DFT-PBE run on Ba2TiMnO6 (space group P4/mmm), in the Ba2ZrMnO6 lattice (remark: doubtful) finished: DOS spin polarization near EF = 68.71 %
DFT-PBE run on B13Ge2 (space group R-3m) finished: density of states within about 0.4 eV of the Fermi energy = 0.132 states/eV per atom, Voigt–Reuss–Hill shear modulus = 105.5 GPa, aggregate Young's modulus Y (VRH) = 256.6 GPa, C11 = 354.9 GPa, C12 = 116.9 GPa, C13 = 29.24 GPa
PBEsol+D3 run on rock-salt AgCl, uniaxially strained by -1.5% along [110] finished: volume = 19.6 Å³ per atom [experimental value: unstrained AgCl (Fm-3m): volume 21.33 Å³/atom (diffraction)]
DFT-PBEsol run on ZrO2 (space group P42/nmc), uniaxially strained by +3% along [110] finished: volume = 11.3 Å³ per atom [experimental value: unstrained ZrO2 (P42/nmc): volume 11.13 Å³/atom (diffraction)]
PET-OMAD-S+D3(BJ) (machine-learned potential) run on Cd2AsI (space group P3m1) finished: Voigt–Reuss–Hill shear modulus = 6.96 GPa, aggregate Young's modulus Y (VRH) = 19.50 GPa, C11 = 70.22 GPa, C12 = 42.47 GPa, C13 = 10.19 GPa, C33 = 47.69 GPa
DFT-r2SCAN run on HfTi2MoSi4 (space group Pmm2) finished: formation energy = -0.40 eV/atom
MS2 run on RuNi (space group P4/mmm), in the RuIr lattice finished: net spin moment = 0.64 Bohr magnetons per atom
PW91 run on β-quartz GeO2 (space group P6222) finished: calculated VBM–CBM gap = 3.31 eV [experimental value: GeO2 (amorphous): optical gap 5.63 eV]
SCAN run on FeCo2Se4 (space group C2/m) finished: net spin moment = 0.50 Bohr magnetons per atom
PBE+D3(BJ) run on Ag5CuSb2 (space group Pm) finished: formation energy = 0.08 eV/atom
MACE-MPA-0 (machine-learned potential) run on ordered Hf0.5Zr1.5CrN3 (space group P-3m1) (remark: without LO-TO splitting) finished: highest optical phonon frequency at Γ = 456 cm⁻¹
PW91 run on B2 ScCd (space group Pm-3m), pressure: 1 GPa finished: volume = 21.7 Å³ per atom
DFT-PBE run on MnFe2PdNi8 (space group P4mm) finished: ρ_calc = 8.823 g cm⁻³, mean NN distance = 2.514 Å, unit cell dimension a = 3.609 Å, c-axis lattice parameter = 10.73 Å, mean bond length between the Pd site and its 12 nearest neighbours = 2.582 Å
DFT-r2SCAN run on 10H-SiC (space group P3m1) finished: volume = 10.3 Å³ per atom [experimental value: volume 10.34 Å³/atom (diffraction)]
DFT-PBEsol run on Pt2P (space group Fm-3m) finished: ρ_calc = 15.14 g cm⁻³, mean NN distance = 2.466 Å, unit cell dimension a = 5.695 Å, mean bond length between the Pt site and its 4 nearest neighbours = 2.466 Å
DFT-PBEsol run on SrHgAsBr (space group Pmm2) finished: lowest ω_opt(Γ) (< 0 if imaginary) = 42.24 cm⁻¹